HfPtSSe₃, isolated sheet, ε_biax = +3% in plane
functional: PBEsol
mean nearest-neighbour distance: 2.511 Å
z_max − z_min of the atomic positions: 3.167 Å
shortest S–neighbor distance in the first coordination shell: 2.489 Å
longest S bond length in the first coordination shell: 2.494 Å

ScPbPI₂ in P-6m2
functional: LDA
orientationally averaged effective hole mass (harmonic average): 0.902 mₑ

Cr₂Te₃ in R-3, +2.4% [0001] uniaxial strain
functional: LDA
net spin moment: 0.0 Bohr magnetons per atom
experiment: unstrained Cr2Te3 (P-31c): net moment 0.8 μB/atom (from magnetisation measurements)

Sn₄Ge₇Si in P3m1
functional: PBEsol
cell volume per atom: 26 Å3/atom

SrVCr₂O₇ in Pmmn
functional: PBE+U
unit-cell parameter a: 5.415 Å
unit-cell parameter b: 10.61 Å
lattice constant c: 5.504 Å

ordered Cd₀.₄Zn₀.₆S₀.₈Se₀.₂ in R3m, biaxial ε∥ = -3.6%, (0001) plane
functional: Stillinger-Weber (force field)
ΔE vs. the undeformed cell: 25.51 meV/atom
average in-plane stress (tensile positive): -5.092 GPa

CaReH₉ in P6₃/mmc
functional: PBEsol
formation energy: -0.3 eV atom⁻¹

ordered AlP₀.₂₅Sb₀.₇₅ in Pmm2, (001)-plane biaxial strain: +2%, cell clamped out of plane
functional: PBEsol
mean nearest-neighbour distance: 2.559 Å
shortest Sb–neighbor distance in the first coordination shell: 2.674 Å
longest Sb bond length in the first coordination shell: 2.737 Å

Hf₂TiMoO₈ in P2/m
functional: SevenNet-l3i5 (machine-learned potential)
cell volume per atom: 12 Å3/atom

NaBiTe2 in P3m1
functional: PBE
volumetric mass density: 4.823 g/cm³
mean nearest-neighbour distance: 2.970 Å
unit-cell parameter a: 5.336 Å
lattice constant c: 6.802 Å
average distance from the Na site to its 4 nearest neighbors: 3.142 Å

TaReS3Te in P3m1
functional: r2SCAN+rVV10
electronic DOS in a window of about ±0.2 eV centered on the Fermi energy: 0.731 states/eV per atom

antiperovskite Fe₃RhN, biaxial ε∥ = -0.5%, (001) plane
functional: r²SCAN
net spin moment: 1.9 Bohr magnetons per atom
experiment: unstrained Fe3RhN (Pm-3m): net moment 1.66 μB/atom (from the saturation magnetisation)

Cr₈AgO₁₃ in R-3
functional: r²SCAN
max. atomic spin moment ms: 2.830 μB

BaSc₂ZrO₆ in R32
functional: rigid-ion Morse (force field)
remark: without LO-TO splitting
top zone-centre optical mode: 850 cm⁻¹

GaAs in Pa-3, at the lattice parameters of InAs
functional: PET-OMat-S+D3(BJ) (machine-learned potential)
bulk modulus B: 20 GPa
experiment: unstrained GaAs (F-43m): bulk modulus 75.3 GPa (298 K, adiabatic)

ordered MnSe₀.₅Te₀.₅ in C222, +2% [001] uniaxial strain
functional: HSEsol
net spin moment: 0.0 Bohr magnetons per atom

wurtzite HgS, -1.2% [11-20] uniaxial strain
functional: PBE
unit-cell parameter a: 4.253 Å
lattice constant c: 6.948 Å
volumetric mass density: 7.166 g/cm³
mean nearest-neighbour distance: 2.593 Å
shortest S–neighbor distance in the first coordination shell: 2.593 Å
longest S bond length in the first coordination shell: 2.606 Å
experiment: unstrained HgS (phase not stated): density 7.73 g/cm³

Sr₆SnPbO₂ in Fm-3m, at the lattice parameters of Ca₆SnPbO₂
functional: r²SCAN
calculated energy gap: 0.0 eV

Bi2Te3, sheet, +0.75% biaxial strain in its plane
functional: HSE06+D4
calculated min. direct gap: 1.762 eV

KNaLi2Se2 in P4mm, +1% biaxial strain in the (001) plane
functional: PBE
remark: doubtful
lattice constant c: 7.107 Å

YSc₂AlN₄ in R3m
functional: r2SCAN+SOC
remark: doubtful: it includes the strain energy of another functional's geometry
formation energy: -1.8 eV atom⁻¹

Rb₂Pd₃S₄ in Fddd
functional: PET-MAD-S 1.6 (machine-learned potential)
formation energy: -0.9 eV atom⁻¹

Mn₂Ta₂O₇ in Fd-3m, biaxial ε∥ = +1.6%, (001) plane
functional: PBE
remark: not the ground state
orientationally averaged effective hole mass (harmonic average): 1.970 mₑ
max. atomic spin moment ms: 4.556 μB
ΔE vs. the undeformed cell: 5.337 meV/atom
average in-plane stress (tensile positive): 4.454 GPa

ordered CdTe₀.₅S₀.₅ in Cm
functional: PET-OMat-S (machine-learned potential)
cell volume per atom: 31 Å3/atom

Ag₃Cu₃Al₂ in Pm
functional: PW91
electronic DOS in a window of about ±0.2 eV centered on the Fermi energy: 0.320 states/eV per atom

KNiAs₃O₉ in P-6c2
functional: r²SCAN
net spin moment: 0.0 Bohr magnetons per atom

ordered W₀.₅Mo₀.₅ in Cmmm, biaxial ε∥ = -1%, (100) plane
functional: PBE
longest Mo bond length in the first coordination shell: 2.737 Å
strain component in the direction normal to (100): 0.717 %

ordered Ge₁.₅Si₀.₅C in P6₃/mmc
functional: SevenNet-l3i5 (machine-learned potential)
formation energy: 0.9 eV atom⁻¹

TaCuS₂ in P6₃mc, biaxial ε∥ = +3%, (0001) plane
functional: PBE
remark: doubtful
electronic DOS in a window of about ±0.2 eV centered on the Fermi energy: 0.039 states/eV per atom

AlB₄N₅ in R3m
functional: optB88-vdW
formation energy: -1.2 eV atom⁻¹

Au2P3 in C2/m
functional: r²SCAN
calculated energy gap: 0.0 eV

chalcopyrite MgSnAs₂ in I-42d
functional: PBEsol
cell volume per atom: 27 Å3/atom